DFT results

Formula & Space group & Case & Theory & Remark & Result & experiment \\
\hline
monoclinic HfZr$_3$Zn$_2$In$_5$ intermetallic & Pm & - & r2SCAN & - & aggregate shear-wave velocity V$_S$ 2.627 km/s; elastic-constant Debye temperature T$_D$ 316.3 K & - \\
orthorhombic Sc$_5$AsSe$_4$ & Immm & - & r2SCAN & - & bulk elastic modulus 88 GPa & - \\
Ba4Sc3O10 & I4/mmm & - & HSE06 & - & electronic DOS in a window of about ±0.4 eV centered on the Fermi energy 0.720 states/eV per atom & - \\
LuPd2Au2 & C2/m & - & HISS & - & electronic DOS in a window of about ±0.4 eV centered on the Fermi energy 0.321 states/eV per atom & - \\
tetragonal cadmium mercury telluride (CdHg$_3$Te$_4$) & P$\bar{4}$m2 & Ga$_{Hg}$ defect (site 2 of 2), 1/12 substitution & HSE06 & - & ΔE$_{sub}$ 0.39 eV & - \\
Au2CuSn4 & C2/m & (001) surface, 17.6 Å film & PBEsol & - & surface energy per unit area 0.62 J/m^2 & - \\
tetragonal TiTaRu$_6$ intermetallic & P4/mmm & - & HSE06 & - & electronic DOS in a window of about ±0.4 eV centered on the Fermi energy 0.824 states/eV per atom & - \\
RhPtAl2 & Cmmm & neutral Al-on-Pt antisite, 32-atom cell, from the pure elements & HSE06 & doubtful: it includes the strain energy of another functional's geometry & formation energy 2.54 eV & - \\
tetragonal cesium sodium mercury telluride (CsNaHgTe$_2$) & I$\bar{4}$m2 & (100) surface, 7.1 Å slab & r2SCAN & - & ionization energy 4.02 eV & - \\
orthorhombic vanadium boride (VB) & Pnma & - & PBEsol & - & electronic DOS in a window of about ±0.4 eV centered on the Fermi energy 0.301 states/eV per atom & - \\
YScFe2CGe2 & Cm & (010) surface, 5.8 Å film & HSE03 & - & net spin moment 0.60 Bohr magnetons per atom & - \\
MoVS3Se & Pmm2 & neutral S vacancy (site 2 of 3), 24-atom cell & HSE06+D3(BJ) & - & electronic DOS in a window of about ±0.4 eV centered on the Fermi energy 0.261 states/eV per atom & - \\
orthorhombic SnAg$_2$Se$_2$Te(010) surface & Cmc2$_1$ & 7.5 Å slab & r2SCAN & - & ionization energy 5.26 eV & - \\
Ho2CF2 & P-3m1 & (11-20) surface, 7.2 Å film & PBEsol & - & maximum local spin moment 3.773 μ_B & - \\
cubic TiSiO$_4$ & F$\bar{4}$3m & Ga$_{Si}$ defect, 1/4 substitution & PBEsol & - & total spin magnetic moment of the cell 1 μ_B; maximum local spin moment 0.070 μ_B & - \\
monoclinic tantalum molybdenum rhenium selenide (TaMoReSe$_6$) & Cm & freestanding sheet, 1L & BEEF-vdW & - & E$_{vac}$ − E$_{CBM}$ 4.45 eV & - \\
wurtzite GaAs & - & Hf$_{Ga}$ defect, x_Hf = 4.17% & HSE06 & - & theoretical largest spacing between adjacent energy levels near the Fermi level 1.398 eV; theoretical energy separation between the highest filled and lowest empty states 0.000 eV & undoped GaAs (F-43m): band gap 1.42 eV (300 K) \\
rhombohedral Cr$_5$MgTe$_6$Se$_2$ & R3m & - & SevenNet-0 (machine-learned potential) & - & aggregate shear-wave velocity V$_S$ 1.607 km/s; elastic-constant Debye temperature T$_D$ 182.3 K & - \\
Y2Pt3AuAl4 & P-4m2 & neutral Al vacancy (site 1 of 3), 30-atom cell, from the pure elements & vdW-DF2 & doubtful: it includes the strain energy of another functional's geometry & formation energy 1.30 eV & - \\
As$_4$Co$_4$Fe$_2$MnTa & Pm & - & r2SCAN & - & avg. distance from Mn to its 15 NNs 2.844 Å; avg. distance from Ta to its 15 NNs 2.853 Å & - \\
monoclinic strontium calcium molybdenum oxide (Sr$_2$CaMoO$_6$) & P2$_1$/c & Ta$_{Mo}$ defect, 1/4 substitution & r2SCAN & - & a-axis lattice constant 5.761 Å; lattice parameter b 5.902 Å; lattice parameter c 10.02 Å; average nearest-neighbor distance at the 6-coordinate dopant site 1.985 Å; per-atom volume change ΔV/V$_0$ 1.031 % & - \\
tetragonal indium gallium aluminum antimonide (In$_2$Ga$_2$AlSb$_5$) & I$\bar{4}$m2 & Zn$_{Ga}$ defect, 1/6 substitution & r2SCAN & - & a-axis lattice constant 4.452 Å; lattice parameter c 31.58 Å; average nearest-neighbor distance at the 4-coordinate dopant site 2.646 Å; per-atom volume change ΔV/V$_0$ -0.345 % & - \\
monoclinic strontium indium oxide (Sr$_7$In$_3$O$_2$) & P2/m & neutral V$_{In}$ defect (next to 12 Sr), 24-atom supercell, referenced to the pure elements & PET-OMAD-S (machine-learned potential) & - & formation energy 2.08 eV & - \\
monoclinic Sc$_2$NO & C2/c & - & MACE-MPA-0 (machine-learned potential) & - & mean atomic volume 11.2 A^3/atom & - \\
trigonal LaScNi$_2$Ga$_2$ intermetallic & P$\bar{3}$m1 & (10$\bar{1}$0) surface, 14.7 Å slab & HSE06 & doubtful: the cells may differ in a second way, such as a distortion that only some of them made, so their differences needn't come from the stated change & work function Φ 3.50 eV & - \\
orthorhombic LaZrCo$_{10}$ intermetallic & Pmmm & neutral V$_{Co}$ defect (site 1 of 5), 24-site supercell & PBEsol & - & mean radial displacement of the defect's first coordination shell (positive outward) -0.086 Å; maximum host-atom displacement Δr$_{max}$ 0.098 Å & - \\
orthorhombic ScPoBr & Pmmn & neutral Po$_{Br}$ defect, 24-site supercell & HSE06+D3(BJ) & - & theoretical largest spacing between adjacent energy levels near the Fermi level 0.552 eV; theoretical energy separation between the highest filled and lowest empty states 0.000 eV & - \\
monoclinic Sr$_2$GeO$_4$ & P2$_1$/c & P$_{O}$ defect (site 1 of 4), 1/16 substitution & HSE06 & - & d$_{avg}$ (doped site to nearest atom) 2.217 Å; per-atom volume change ΔV/V$_0$ 6.057 % & - \\
orthorhombic tantalum ruthenium silicide (TaRuSi) & Pnma & (010) surface, 7.7 Å slab & PBEsol & - & theoretical energy band gap 0.00 eV & bulk TaRuSi (Ima2): band gap 0 eV (a metal, no gap) \\
orthorhombic Ag$_2$AsSe$_3$ & Imm2 & - & r²SCAN+D4 & - & ΔE$_f$ -0.09 eV per atom & - \\
orthorhombic indium aluminum phosphide (InAl$_5$P$_6$) & C222 & neutral V$_{P}$ defect (next to 3 Al and 1 In), 24-atom supercell, referenced to the pure elements & HSE06 & doubtful: it includes the strain energy of another functional's geometry & formation energy 4.00 eV & - \\
tetragonal strontium palladium arsenide (SrPd$_2$As$_4$) & I4/mmm & - & r²SCAN+SOC & - & ΔE$_f$ -0.50 eV per atom & - \\